{"formula": "Li2PtF6", "sg": "P42/mnm", "case": "(001) surface, 9.2 Å film", "xc": "PBEsol", "electron affinity [eV]": 4.54}
{"formula": "Na2CdSnS4", "sg": "I-42m", "case": "(001) surface, 16.4 Å film", "xc": "HSE06@PBE", "electron affinity [eV]": 5.37}
{"formula": "AlSc₃N₄(010) slab", "sg": "P2₁/m", "case": "7.7 Å slab", "xc": "PBEsol", "electron affinity [eV]": 2.99}
{"formula": "α-gallium(III) nitride(10-10) slab", "case": "11.0 Å slab", "xc": "PBE0@PBE", "electron affinity [eV]": 3.36, "observed": "electron affinity = 4.06 eV ((10-10) face, scanning tunnelling spectroscopy in vacuum)"}